Relaxed structures from a DFT study of Cr on Y's site in YOF (R-3m)

They can include metastable forms and reference structures, such as a clean host or a free molecule. Learned potentials proposed many of the starting structures, and made any amorphous part.

A periodic cell (CrF44O44Y43, charge -3, atomic moments summing to 3.4 μB), relaxed in r2SCAN:
132
Lattice="-1.8981 -1.0959 12.5995 -11.3886 2.1917 -6.2998 3.7962 -10.9587 -6.2998" pbc="T T T"
O -7.591 -8.865 -10.676
O -5.601 -7.716 -8.57
O -7.587 -4.281 -8.609
Cr -7.589 -8.168 -8.508
Y -5.786 -5.551 -8.081
Y -3.818 -8.799 -8.027
F -1.897 -9.892 -6.982
F -3.776 -6.576 -6.968
F -9.476 -3.299 -6.97
F -7.588 -6.199 -6.75
F -9.394 1.023 -5.675
F -0.02 -8.777 -5.628
F -3.754 -8.733 -5.579
F -1.897 -5.472 -5.599
F -7.573 -2.205 -5.62
F -7.591 -8.748 -5.48
F -9.588 -5.47 -5.542
F -5.594 -5.466 -5.547
Y -5.714 -9.852 -4.605
Y -1.881 -9.873 -4.556
Y -7.594 -6.605 -4.551
Y -3.785 -6.578 -4.555
Y -9.491 -3.302 -4.562
Y -5.688 -3.314 -4.576
Y -7.584 -0.003 -4.58
Y 1.969 -9.851 -4.531
Y -0.006 -6.578 -4.546
O -5.67 -7.665 -3.98
O -1.887 -7.679 -3.987
O 1.832 -7.636 -4.05
O -7.595 -4.394 -4.006
O -3.765 -4.375 -3.979
O -9.449 -1.12 -4.036
O -5.668 -1.115 -4.022
O -11.39 -0.123 -2.351
O -5.689 -9.868 -2.291
O -1.899 -9.876 -2.287
O 1.81 -9.915 -2.263
O -7.594 -6.583 -2.267
O -3.779 -6.582 -2.272
O 0.008 -6.585 -2.271
O -9.498 -3.283 -2.295
O -5.703 -3.306 -2.303
O -1.885 -3.29 -2.274
O -7.563 -0.024 -2.332
O -3.791 -0.008 -2.288
Y 1.999 -7.744 -1.775
Y -5.7 -1.111 -1.752
Y -9.501 -7.675 -1.733
Y -5.686 -7.683 -1.722
Y -1.864 -7.687 -1.723
Y -7.61 -4.38 -1.735
Y -3.79 -4.389 -1.732
Y 0.02 -4.411 -1.719
Y -1.882 -1.098 -1.722
Y -9.524 -1.045 -1.749
F -7.588 -8.779 -0.691
F -3.785 -8.781 -0.685
F -0.02 -8.775 -0.667
F -9.504 -5.45 -0.712
F -5.691 -5.48 -0.696
F -1.891 -5.485 -0.67
F -7.587 -2.188 -0.696
F -3.838 -2.225 -0.725
F 0.003 -2.206 -0.699
F -9.319 0.986 -0.6
F -9.485 -7.601 0.597
F -1.996 -1.157 0.623
F -0.042 -10.928 0.727
F -5.672 -7.677 0.668
F -1.908 -7.676 0.698
F -7.597 -4.377 0.657
F -3.799 -4.399 0.668
F 0.006 -4.414 0.687
F -9.506 -1.145 0.705
F -5.7 -1.106 0.673
Y -0.015 -8.76 1.745
Y -5.685 -5.481 1.735
Y -11.376 -2.211 1.743
Y -7.606 -2.204 1.72
Y -3.804 -2.189 1.727
Y 0.004 -2.229 1.744
Y -7.664 -8.751 1.763
Y -3.819 -8.78 1.751
Y -9.49 -5.552 1.771
Y -1.91 -5.478 1.76
O -7.523 -6.534 2.243
O -5.683 -9.879 2.278
O -1.919 -9.868 2.311
O 1.871 -9.858 2.312
O -3.793 -6.587 2.298
O -0.029 -6.564 2.321
O -9.483 -3.285 2.286
O -5.71 -3.299 2.27
O -1.937 -3.307 2.267
O -11.38 -0.021 2.3
O -7.595 -0.003 2.277
O -3.805 -0.016 2.285
O -3.795 -8.772 4.022
O -0.019 -8.763 4.022
O -5.691 -5.486 4.008
O -1.914 -5.474 4.029
O -11.382 -2.197 4.023
O -7.57 -2.196 3.993
O -3.824 -2.222 3.979
Y -7.584 -0.006 4.545
Y -1.908 -9.867 4.58
Y -3.819 -6.575 4.574
Y -0.01 -6.558 4.581
Y -9.476 -3.279 4.561
Y -5.694 -3.318 4.554
Y -1.867 -3.239 4.562
Y -11.384 -0.002 4.575
Y -3.773 -0.039 4.574
F 0.002 -10.962 5.607
F -1.909 -7.67 5.628
F -7.587 -4.391 5.622
F -3.802 -4.383 5.637
F -0.001 -4.405 5.638
F -9.431 -1.109 5.584
F -5.697 -1.124 5.628
F -2.071 -1.215 5.712
F -0.007 -6.572 6.989
F -5.684 -3.305 6.992
F -1.877 -3.348 7.027
F -7.572 -0.005 6.978
Y -3.775 -4.379 8.047
Y -5.682 -1.1 8.038
Y -1.866 -1.086 8
O -1.894 -5.492 8.62
O -3.786 -2.193 8.591
O -1.889 -1.1 10.307

A periodic cell (CrF22O22Y21, charge -3, atomic moments summing to 3.5 μB), relaxed in r2SCAN with forces of up to 0.17 eV/Å left:
66
Lattice="7.5924 -6.5752 0 -7.5924 -2.1917 6.2998 -1.8981 -7.6711 -6.2998" pbc="T T T"
F 0.073 -8.823 -5.637
Y -1.907 -9.868 -4.554
Y 3.799 -13.162 -4.521
Y 1.917 -9.849 -4.548
O -1.899 -7.673 -4.355
O 3.795 -10.979 -3.977
O 0.02 -10.939 -3.983
O 1.901 -7.663 -4.01
O 0.001 -13.135 -2.252
O -5.729 -9.86 -2.299
O -1.892 -9.865 -2.303
O 1.912 -9.871 -2.308
O 5.675 -9.825 -2.285
O 0.01 -6.568 -2.269
Cr -1.929 -7.635 -2.159
O -3.834 -6.56 -2.25
O 3.704 -6.611 -2.218
Y 3.815 -10.985 -1.7
Y -3.776 -10.872 -1.724
Y -0.026 -10.906 -1.711
Y -5.666 -7.661 -1.69
Y 1.821 -7.691 -1.707
Y 5.665 -7.597 -1.746
Y -0.05 -4.421 -1.689
F -5.676 -12.065 -0.684
F -1.901 -12.001 -0.69
F 1.881 -12.015 -0.655
F 3.749 -8.809 -0.667
F 1.889 -5.448 -0.652
F -7.59 -8.767 -0.647
F -0.038 -2.191 -0.646
F -4.006 -8.859 -0.526
F 0.174 -8.888 -0.526
F -1.911 -5.236 -0.529
F -1.897 -14.15 0.651
F -3.79 -11.024 0.729
F -0.042 -11.027 0.743
F 5.581 -7.692 0.654
F -5.761 -7.594 0.736
F -1.923 -7.639 0.745
F 1.939 -7.607 0.727
F 0.056 -4.361 0.749
F 3.801 -4.377 0.705
F -3.881 -4.369 0.759
Y 3.763 -8.77 1.745
Y -1.916 -12.072 1.758
Y -7.592 -8.763 1.76
Y -3.743 -8.704 1.781
Y -0.099 -8.703 1.778
Y -1.915 -5.548 1.782
Y 1.926 -5.453 1.776
Y -5.758 -5.446 1.781
O -1.922 -9.918 2.284
O 1.837 -9.831 2.312
O 3.8 -6.571 2.335
O -3.894 -6.516 2.308
O 0.067 -6.519 2.297
O -1.922 -3.274 2.288
O -7.628 -6.584 2.351
O -5.723 -5.472 4.048
O 0.042 -8.789 4.079
O -1.894 -5.377 4.06
Y -3.75 -6.593 4.549
Y -0.058 -6.58 4.556
Y -5.698 -3.293 4.592
F -1.91 -7.644 5.695

A periodic cell (CrF22O22Y21, charge -3, atomic moments summing to 3.4 μB), relaxed in r2SCAN with forces of up to 0.24 eV/Å left:
66
Lattice="7.5924 -6.5752 0 -7.5924 -2.1917 6.2998 -1.8981 -7.6711 -6.2998" pbc="T T T"
F 0.081 -8.859 -5.675
Y 3.815 -13.161 -4.571
Y -1.887 -9.854 -4.579
Y 1.918 -9.882 -4.58
O -1.867 -7.654 -4.419
O 1.9 -7.735 -4.063
O 0.024 -10.957 -3.998
O 3.803 -10.983 -4.009
O 0.021 -13.138 -2.263
O -5.726 -9.863 -2.327
O -1.872 -9.892 -2.32
O 1.92 -9.855 -2.334
O 5.68 -9.841 -2.309
O -0.125 -6.649 -2.272
O -3.814 -6.536 -2.289
Cr -2.012 -7.739 -2.229
Y -3.776 -10.901 -1.756
Y 1.836 -7.605 -1.79
Y -0.003 -4.479 -1.763
Y 3.812 -10.972 -1.724
Y 0.008 -10.896 -1.727
Y -5.627 -7.661 -1.733
Y 5.688 -7.678 -1.729
F -5.647 -12.06 -0.729
F -1.901 -11.998 -0.723
F 1.901 -12.013 -0.673
F -7.59 -8.769 -0.663
F 3.748 -8.784 -0.694
F -0.042 -2.173 -0.672
F -4.003 -8.882 -0.552
F 0.197 -8.862 -0.577
F 1.878 -5.484 -0.638
F -1.903 -5.239 -0.571
F -1.901 -14.127 0.625
F 5.587 -7.7 0.646
F -3.782 -11.017 0.705
F -0.031 -11.006 0.712
F -5.743 -7.591 0.666
F 1.936 -7.618 0.726
F -3.873 -4.352 0.735
F 0.068 -4.356 0.715
F 3.786 -4.387 0.663
F -1.91 -7.645 0.844
Y -1.929 -12.027 1.737
Y 3.764 -8.771 1.723
Y -0.044 -8.735 1.707
Y -1.882 -5.478 1.714
Y -7.539 -8.72 1.771
Y -3.841 -8.696 1.764
Y -5.734 -5.517 1.802
Y 1.916 -5.467 1.769
O -1.918 -9.847 2.296
O 1.841 -9.847 2.296
O 3.802 -6.56 2.301
O -7.686 -6.538 2.292
O -3.77 -6.492 2.286
O 0.035 -6.546 2.307
O -1.913 -3.274 2.271
O -0.025 -8.731 4.017
O -1.887 -5.473 4.004
O -3.746 -8.788 4.05
O -5.729 -5.393 4.068
Y -3.866 -6.582 4.527
Y -0.002 -6.54 4.578
Y -5.722 -3.249 4.573
F -1.905 -7.647 5.627

A periodic cell (CrF22O22Y21, charge -3, atomic moments summing to 2.1 μB), relaxed in r2SCAN with forces of up to 0.17 eV/Å left:
66
Lattice="7.5924 -6.5752 0 -7.5924 -2.1917 6.2998 -1.8981 -7.6711 -6.2998" pbc="T T T"
F -0.007 -8.752 -5.614
Y 1.89 -9.849 -4.564
Y 3.822 -13.14 -4.541
Y -1.878 -9.881 -4.491
O 0.05 -10.977 -4.026
O 3.739 -10.948 -4.042
O -1.891 -7.708 -3.979
O 1.896 -7.666 -4.014
O 0.022 -13.149 -2.269
O -1.898 -10.118 -2.32
O 1.927 -9.864 -2.308
O -5.725 -9.807 -2.283
O -3.845 -6.597 -2.27
O 0.064 -6.605 -2.267
O 5.679 -9.795 -2.232
Cr -1.892 -6.884 -2.186
Y -3.817 -10.971 -1.757
Y 3.831 -10.984 -1.773
Y -0.014 -10.937 -1.702
Y -5.666 -7.683 -1.699
Y 1.895 -7.695 -1.712
Y 5.695 -7.638 -1.711
Y -0.062 -4.411 -1.736
F 1.912 -12.026 -0.656
F -7.589 -8.781 -0.663
F 3.79 -8.77 -0.652
F 1.894 -5.462 -0.667
F -0.003 -2.188 -0.661
F -5.716 -12.055 -0.631
F -1.891 -12.131 -0.608
F -3.947 -8.884 -0.601
F 0.159 -8.863 -0.601
F -1.904 -5.545 -0.622
F -3.778 -4.397 0.628
F -1.883 -14.292 0.669
F -3.777 -11.023 0.705
F -0.03 -11.006 0.712
F 5.701 -7.657 0.696
F -5.733 -7.641 0.696
F 1.934 -7.624 0.7
F -0.009 -4.401 0.694
F 3.808 -4.403 0.665
F -1.907 -7.688 0.835
Y -3.771 -8.798 1.707
Y -0.057 -8.748 1.703
Y -1.887 -12.137 1.786
Y 3.784 -8.82 1.774
Y -7.61 -8.73 1.769
Y -1.957 -5.481 1.791
Y 1.92 -5.488 1.751
Y -5.635 -5.436 1.77
O 1.816 -9.814 2.243
O -1.878 -3.266 2.24
O -1.901 -9.911 2.314
O -3.829 -6.661 2.281
O 0.023 -6.559 2.307
O 3.812 -6.573 2.299
O -7.533 -6.54 2.29
O -3.796 -8.768 4.032
O -0.002 -8.772 4.017
O -5.778 -5.517 4.055
O -1.835 -5.53 4.051
Y -3.816 -6.518 4.533
Y -5.66 -3.323 4.521
Y 0.034 -6.585 4.562
F -1.888 -7.665 5.637

A periodic cell (CrF22O22Y21, charge +3), relaxed in HSE06 with forces of up to 0.22 eV/Å left:
66
Lattice="7.5924 -6.5752 0 -7.5924 -2.1917 6.2998 -1.8981 -7.6711 -6.2998" pbc="T T T"
F -0.052 -8.78 -5.582
Y 3.658 -13.081 -4.811
Y 1.861 -9.842 -4.494
O -1.927 -7.61 -4.16
O 2.042 -14.15 -3.874
O 3.782 -11.142 -3.906
O 1.792 -7.612 -3.925
O -0.088 -10.889 -3.828
Cr -1.901 -7.653 -2.485
O 5.696 -9.796 -2.357
O 2.011 -9.871 -2.302
O 0.038 -13.188 -2.216
O -1.892 -9.23 -2.185
O -3.264 -6.879 -2.094
O -0.517 -6.893 -2.15
Y 5.708 -7.626 -1.809
Y -3.957 -11.026 -1.667
Y 3.906 -10.881 -1.672
Y -5.706 -7.785 -1.68
Y 1.999 -7.752 -1.666
Y -0.047 -4.3 -1.692
Y 0.195 -11.01 -1.625
F 1.695 -5.598 -0.978
F 2.135 -12.143 -0.879
F -1.92 -11.764 -0.935
F -5.747 -12.032 -0.663
F -7.559 -8.802 -0.694
F 3.829 -8.791 -0.675
F -0.042 -2.194 -0.7
F -4.064 -8.997 -0.553
F 0.309 -8.96 -0.531
F -1.857 -5.146 -0.549
F -1.897 -14.159 0.583
F 0.033 -11.283 0.671
F 5.709 -7.656 0.681
F -5.753 -7.582 0.674
F 3.637 -4.39 0.665
F 0.182 -4.347 0.695
F -3.826 -11.132 0.829
F -1.916 -7.632 0.786
F 2.068 -7.511 0.754
F -3.829 -4.342 0.796
Y -7.477 -8.712 1.537
Y 0.002 -2.317 1.571
Y -3.737 -8.761 1.719
Y -0.033 -8.69 1.711
Y -1.938 -5.522 1.743
Y -1.897 -12.082 1.756
Y 3.803 -8.762 1.76
Y -5.699 -5.468 1.797
Y 1.903 -5.465 1.871
O -1.854 -9.883 2.235
O 1.839 -9.83 2.254
O -3.847 -6.594 2.306
O 0.01 -6.509 2.307
O -7.611 -6.755 2.43
O -1.779 -3.243 2.391
O -3.865 -2.228 3.948
O -3.776 -8.811 3.994
O -0.028 -8.7 4.013
O -1.984 -5.496 4.022
O -5.746 -5.433 4.006
Y -3.88 -6.598 4.509
Y -0.047 -6.521 4.52
Y -5.754 -3.269 4.495
F -1.97 -7.634 5.593

A periodic cell (CrF22O22Y21, charge +2, net moment 1 μB), relaxed in HSE06 with forces of up to 0.14 eV/Å left:
66
Lattice="7.5924 -6.5752 0 -7.5924 -2.1917 6.2998 -1.8981 -7.6711 -6.2998" pbc="T T T"
F -0.026 -8.797 -5.584
Y 3.703 -13.112 -4.748
Y -1.891 -9.943 -4.66
Y 1.883 -9.854 -4.518
O -1.929 -7.615 -4.175
O 1.844 -7.622 -3.96
O 2.014 -14.159 -3.886
O 3.781 -11.116 -3.92
O -0.049 -10.921 -3.874
Cr -1.912 -7.647 -2.429
O 1.984 -9.863 -2.316
O 5.689 -9.808 -2.34
O -1.858 -9.338 -2.303
O -0.403 -6.886 -2.268
O 0.028 -13.177 -2.223
O -3.336 -6.847 -2.173
Y 5.698 -7.634 -1.783
Y -3.911 -10.982 -1.693
Y 0.136 -10.963 -1.66
Y 3.883 -10.899 -1.683
Y -5.707 -7.764 -1.676
Y 1.944 -7.735 -1.695
Y -0.053 -4.335 -1.682
F 2.098 -12.122 -0.869
F -1.92 -11.801 -0.917
F 1.722 -5.577 -0.92
F -5.716 -12.02 -0.674
F -7.562 -8.802 -0.669
F 3.793 -8.799 -0.686
F -0.043 -2.197 -0.686
F -4.043 -8.967 -0.557
F -1.874 -5.193 -0.565
F 0.297 -8.952 -0.519
F -1.886 -14.13 0.593
F 0.025 -11.252 0.668
F 5.668 -7.675 0.674
F -5.759 -7.581 0.69
F 3.67 -4.394 0.662
F 0.142 -4.348 0.715
F -3.798 -11.115 0.807
F -1.911 -7.638 0.774
F 2.042 -7.531 0.755
F -3.84 -4.35 0.785
Y -7.509 -8.734 1.615
Y -3.746 -8.758 1.726
Y -0.032 -8.697 1.724
Y -1.929 -5.512 1.743
Y -1.89 -12.077 1.763
Y 3.791 -8.763 1.756
Y -5.709 -5.474 1.801
Y 1.905 -5.465 1.852
O -1.859 -9.878 2.256
O 1.837 -9.838 2.272
O -3.839 -6.587 2.313
O 0.008 -6.521 2.313
O -7.603 -6.713 2.426
O -1.814 -3.258 2.369
O -3.783 -8.798 4.009
O -0.028 -8.709 4.026
O -1.965 -5.487 4.023
O -5.738 -5.443 4.022
O -3.861 -2.215 3.955
Y -3.858 -6.588 4.528
Y -0.036 -6.523 4.537
Y -5.748 -3.273 4.521
F -1.946 -7.639 5.624

A periodic cell (CrF22O22Y21, charge +1, net moment 2 μB), relaxed in HSE06:
66
Lattice="7.5924 -6.5752 0 -7.5924 -2.1917 6.2998 -1.8981 -7.6711 -6.2998" pbc="T T T"
F 0 -8.807 -5.617
Y 3.751 -13.139 -4.657
Y -1.895 -9.907 -4.636
Y 1.892 -9.858 -4.532
O -1.905 -7.645 -4.164
O 3.778 -11.067 -3.955
O 1.852 -7.629 -3.967
O 1.971 -14.182 -3.923
O -0.044 -10.923 -3.901
O 1.96 -9.87 -2.319
O 5.685 -9.831 -2.336
O -1.891 -9.44 -2.307
Cr -1.894 -7.671 -2.332
O -3.44 -6.785 -2.276
O -0.343 -6.805 -2.292
O 0.028 -13.158 -2.239
Y 5.688 -7.65 -1.765
Y 3.871 -10.957 -1.711
Y -3.862 -10.946 -1.716
Y 0.085 -10.935 -1.684
Y -5.661 -7.728 -1.699
Y 1.909 -7.726 -1.709
Y -0.056 -4.378 -1.698
F -1.917 -11.854 -0.851
F 1.758 -5.561 -0.858
F 2.046 -12.095 -0.823
F -5.684 -12.02 -0.694
F -7.557 -8.79 -0.676
F 3.781 -8.811 -0.698
F -0.042 -2.207 -0.69
F -4.016 -8.933 -0.564
F -1.885 -5.225 -0.57
F 0.247 -8.916 -0.544
F -1.875 -14.142 0.614
F 0.018 -11.169 0.687
F 5.656 -7.688 0.672
F -5.745 -7.592 0.701
F 2.008 -7.567 0.747
F 0.11 -4.358 0.722
F 3.685 -4.382 0.669
F -3.796 -11.071 0.793
F -1.908 -7.647 0.757
F -3.842 -4.36 0.777
Y -3.762 -8.754 1.731
Y 3.786 -8.766 1.748
Y -7.546 -8.746 1.652
Y -0.03 -8.718 1.728
Y -1.915 -5.507 1.742
Y -1.895 -12.067 1.757
Y -5.708 -5.478 1.795
Y 1.904 -5.466 1.826
O -1.873 -9.871 2.274
O 1.847 -9.844 2.286
O -3.824 -6.581 2.321
O 0.012 -6.542 2.315
O -1.833 -3.268 2.347
O -7.597 -6.673 2.396
O -3.792 -8.79 4.017
O -0.025 -8.728 4.03
O -5.727 -5.458 4.028
O -1.933 -5.482 4.022
O -3.839 -2.204 3.958
Y -3.831 -6.58 4.547
Y -0.017 -6.538 4.548
Y -5.73 -3.277 4.534
F -1.928 -7.648 5.646

A periodic cell (CrF22O22Y21, net moment 3 μB), relaxed in HSE06:
66
Lattice="7.5924 -6.5752 0 -7.5924 -2.1917 6.2998 -1.8981 -7.6711 -6.2998" pbc="T T T"
F -0.019 -8.778 -5.603
Y 3.751 -13.141 -4.593
Y -1.895 -9.864 -4.575
Y 1.903 -9.858 -4.548
O -1.916 -7.615 -4.066
O 3.787 -11.022 -3.981
O -0.03 -10.934 -3.957
O 1.896 -7.653 -4.007
O 0.013 -13.14 -2.267
O -5.723 -9.869 -2.336
O 1.939 -9.874 -2.328
O 5.687 -9.859 -2.317
O -1.866 -9.569 -2.29
O -0.142 -6.767 -2.289
O -3.667 -6.702 -2.287
Cr -1.909 -7.625 -2.185
Y 5.686 -7.666 -1.754
Y 3.832 -10.997 -1.727
Y -3.807 -10.904 -1.732
Y 0.018 -10.895 -1.717
Y -5.662 -7.688 -1.722
Y 1.88 -7.708 -1.728
Y -0.037 -4.427 -1.712
F -1.912 -11.934 -0.791
F 1.828 -5.514 -0.752
F -5.693 -12.015 -0.692
F 1.962 -12.047 -0.732
F -7.576 -8.784 -0.681
F 3.794 -8.802 -0.69
F -0.026 -2.206 -0.688
F -3.973 -8.885 -0.593
F 0.222 -8.905 -0.557
F -1.892 -5.364 -0.647
F -1.877 -14.182 0.643
F -0.009 -11.105 0.717
F -3.779 -11.045 0.748
F -1.897 -7.67 0.687
F 5.683 -7.671 0.686
F -5.738 -7.612 0.704
F 1.968 -7.607 0.73
F -3.806 -4.373 0.745
F 0.04 -4.368 0.718
F 3.733 -4.371 0.675
Y -7.554 -8.765 1.714
Y -3.768 -8.758 1.72
Y 3.785 -8.764 1.744
Y -0.025 -8.743 1.719
Y -1.903 -5.497 1.728
Y -1.896 -12.071 1.758
Y -5.708 -5.485 1.77
Y 1.893 -5.469 1.784
O -1.887 -9.871 2.29
O 1.866 -9.858 2.286
O -3.803 -6.58 2.304
O 0.002 -6.564 2.304
O 3.816 -6.542 2.325
O -1.852 -3.265 2.327
O -7.596 -6.646 2.371
O -3.795 -8.776 4.014
O -0.017 -8.747 4.019
O -5.712 -5.476 4.017
O -1.914 -5.469 4.009
Y -3.807 -6.574 4.546
Y -5.717 -3.284 4.54
Y -0.005 -6.549 4.55
F -1.913 -7.651 5.636

A periodic cell (CrF22O22Y21, charge -1, net moment 4 μB), relaxed in HSE06 with forces of up to 0.13 eV/Å left:
66
Lattice="7.5924 -6.5752 0 -7.5924 -2.1917 6.2998 -1.8981 -7.6711 -6.2998" pbc="T T T"
F -0.007 -8.757 -5.61
Y 3.789 -13.132 -4.577
Y -1.888 -9.891 -4.581
Y 1.922 -9.856 -4.55
O 3.818 -10.956 -4.017
O 0.021 -10.938 -3.998
O -1.926 -7.696 -4.006
O 1.928 -7.699 -4.02
O 0.007 -13.126 -2.283
O -5.686 -9.863 -2.286
O -1.898 -9.907 -2.313
O 1.935 -9.88 -2.31
O 5.698 -9.846 -2.318
O -3.818 -6.551 -2.309
O 0.157 -6.498 -2.331
Cr -2.446 -7.992 -2.128
Y -3.801 -10.993 -1.758
Y 5.689 -7.673 -1.752
Y 3.842 -10.971 -1.731
Y 0.019 -10.903 -1.727
Y -5.715 -7.656 -1.732
Y 1.871 -7.671 -1.736
Y -0.02 -4.431 -1.735
F -5.7 -12.059 -0.693
F -1.908 -12.07 -0.694
F 1.9 -12.057 -0.678
F -7.593 -8.762 -0.713
F 3.814 -8.775 -0.676
F -3.75 -8.734 -0.692
F -0.012 -2.173 -0.678
F 0.151 -8.841 -0.617
F 1.948 -5.452 -0.643
F -1.896 -5.304 -0.604
F -1.891 -14.273 0.69
F -0.012 -10.99 0.7
F -3.788 -10.949 0.655
F -5.694 -7.688 0.689
F 5.681 -7.662 0.686
F 1.941 -7.635 0.719
F -3.851 -4.369 0.722
F 0.056 -4.367 0.715
F 3.821 -4.371 0.705
F -1.895 -7.658 0.842
Y -1.887 -12.053 1.738
Y -3.779 -8.754 1.743
Y 3.794 -8.762 1.749
Y -0.021 -8.74 1.705
Y -1.905 -5.507 1.704
Y -7.583 -8.776 1.817
Y -5.715 -5.469 1.757
Y 1.911 -5.464 1.756
O -1.897 -9.875 2.295
O 1.884 -9.845 2.306
O -7.605 -6.563 2.284
O -3.827 -6.559 2.308
O 0.028 -6.551 2.31
O 3.801 -6.566 2.312
O -1.901 -3.297 2.28
O -3.787 -8.759 4.002
O -0.015 -8.756 4.001
O -5.711 -5.467 4.014
O -1.905 -5.491 3.996
Y -3.815 -6.576 4.551
Y 0.006 -6.57 4.555
Y -5.712 -3.277 4.555
F -1.904 -7.66 5.614

A periodic cell (CrF22O22Y21, charge -2, net moment 3 μB), relaxed in HSE06:
66
Lattice="7.5924 -6.5752 0 -7.5924 -2.1917 6.2998 -1.8981 -7.6711 -6.2998" pbc="T T T"
F -0.007 -8.757 -5.616
Y 1.923 -9.869 -4.553
Y 3.793 -13.192 -4.533
Y -1.941 -9.852 -4.535
O 3.82 -10.965 -4.012
O 0.019 -10.925 -3.998
O -1.861 -7.656 -3.997
O 1.944 -7.71 -4.025
O 0.003 -13.128 -2.281
O -5.766 -9.905 -2.267
O -1.858 -9.926 -2.284
O 1.945 -9.878 -2.308
O 5.7 -9.841 -2.32
O -3.814 -6.515 -2.28
O 0.227 -6.46 -2.337
Cr -2.579 -8.072 -2.206
Y -3.808 -10.927 -1.798
Y -5.67 -7.691 -1.774
Y 5.691 -7.671 -1.761
Y 3.844 -10.967 -1.727
Y 0.03 -10.915 -1.73
Y 1.884 -7.673 -1.729
Y -0.013 -4.422 -1.734
F -5.702 -12.065 -0.689
F -1.909 -12.072 -0.688
F 1.893 -12.062 -0.673
F -7.6 -8.755 -0.704
F 3.821 -8.767 -0.672
F -3.765 -8.747 -0.654
F -0.022 -2.172 -0.677
F 0.175 -8.843 -0.613
F 1.969 -5.439 -0.628
F -1.881 -5.288 -0.599
F 5.685 -7.658 0.644
F -1.894 -14.269 0.687
F -3.786 -10.959 0.654
F -0.018 -10.986 0.698
F -5.687 -7.685 0.693
F 1.937 -7.637 0.713
F -3.864 -4.374 0.711
F 0.062 -4.355 0.708
F 3.831 -4.361 0.706
F -1.893 -7.674 0.851
Y -1.899 -12.066 1.731
Y -3.777 -8.759 1.746
Y -0.008 -8.742 1.701
Y -1.907 -5.524 1.704
Y -7.563 -8.767 1.816
Y 3.838 -8.732 1.786
Y -5.712 -5.461 1.75
Y 1.891 -5.44 1.757
O -1.914 -3.374 2.245
O -1.897 -9.881 2.29
O 1.877 -9.849 2.3
O -3.831 -6.564 2.311
O 0.024 -6.557 2.307
O -7.607 -6.548 2.276
O 3.734 -6.53 2.28
O -3.779 -8.757 4.005
O -0.024 -8.751 4
O -5.709 -5.47 4.015
O -1.903 -5.491 4
Y -3.802 -6.565 4.56
Y 0.008 -6.556 4.561
Y -5.734 -3.285 4.562
F -1.903 -7.662 5.617

A periodic cell (CrF22O22Y21, charge -3, net moment 4 μB), relaxed in HSE06 with forces of up to 0.16 eV/Å left:
66
Lattice="7.5924 -6.5752 0 -7.5924 -2.1917 6.2998 -1.8981 -7.6711 -6.2998" pbc="T T T"
F 0.089 -8.854 -5.671
Y 1.903 -9.853 -4.555
Y 3.883 -13.153 -4.506
Y -1.883 -9.92 -4.528
O -1.886 -7.788 -4.346
O 0.059 -10.981 -3.989
O 3.731 -10.958 -4.041
O 1.911 -7.666 -4.014
O 0.008 -13.162 -2.267
O -1.885 -10.008 -2.342
O -5.729 -9.898 -2.311
O 1.926 -9.878 -2.325
O 5.68 -9.748 -2.301
O 0.098 -6.635 -2.253
Cr -1.889 -7.052 -2.189
O -3.877 -6.636 -2.243
Y 3.885 -11.033 -1.787
Y -0.115 -4.461 -1.766
Y -3.752 -10.923 -1.732
Y -0.002 -10.917 -1.729
Y -5.672 -7.708 -1.709
Y 1.896 -7.722 -1.735
Y 5.686 -7.652 -1.722
F -5.644 -12.082 -0.708
F -1.9 -12.064 -0.679
F 1.898 -12.035 -0.672
F -7.593 -8.796 -0.667
F 3.756 -8.82 -0.683
F 1.909 -5.483 -0.683
F -0.024 -2.207 -0.681
F -3.972 -8.9 -0.583
F 0.187 -8.888 -0.568
F -1.912 -5.079 -0.425
F -1.868 -14.192 0.619
F -3.762 -11.018 0.726
F -0.039 -11.023 0.729
F 5.583 -7.724 0.651
F -5.727 -7.628 0.715
F 1.945 -7.628 0.73
F 3.793 -4.413 0.677
F -1.91 -7.635 0.825
F -3.897 -4.373 0.786
F 0.106 -4.396 0.759
Y -3.785 -8.769 1.724
Y -0.05 -8.763 1.718
Y 3.781 -8.777 1.75
Y -1.9 -12.143 1.8
Y -7.665 -8.744 1.796
Y -5.703 -5.465 1.764
Y -1.906 -5.504 1.775
Y 1.94 -5.481 1.772
O -1.907 -9.856 2.298
O 1.838 -9.844 2.313
O -3.816 -6.579 2.338
O 0.025 -6.575 2.321
O 3.813 -6.588 2.325
O -7.527 -6.543 2.303
O -1.931 -3.308 2.299
O -3.792 -8.767 4.026
O -0.013 -8.757 4.025
O -5.698 -5.472 4.031
O -1.887 -5.501 4.024
Y -3.82 -6.578 4.582
Y 0.012 -6.567 4.569
Y -5.718 -3.304 4.575
F -1.888 -7.661 5.642
